DFT results

## Cu4Ti3 in I4/mmm
PBEsol+DMFT results
maximum PM-phase persistent d-shell moment: 0.380 μ_B
largest instantaneous d-electron local moment: 1.698 μ_B
quasiparticle mass enhancement factor m*/m_b: 1.341

## MoTiSi4C6 in Pmm2
PBEsol results
E_f: -0.04 eV/atom

## CuAgCd in I4mm
LDA results
density of states within about 0.2 eV of the Fermi energy: 0.275 states/eV per atom
Fermi velocity averaged over the Fermi surface: 12.36 10⁵ m/s

## GaBiO3 in Cm
HISS results
calculated lowest direct bandgap: 4.649 eV

## MnVCs2F6 in Fm-3m, on the lattice of Rb2VMnF6
PBEsol+U results
maximum local spin moment: 4.431 μ_B

## zinc-blende CdS
AFQMC results
compression modulus: 64 GPa
expt.: CdS (P63mc): bulk modulus = 62 GPa

## ilmenite VCoO3 in R-3
SCAN+rVV10 results
net magnetization: 0.49 μB/atom

## RhO2F6 in P-1, at 4 GPa
r2SCAN+D3(BJ) results
net magnetization: 0.11 μB/atom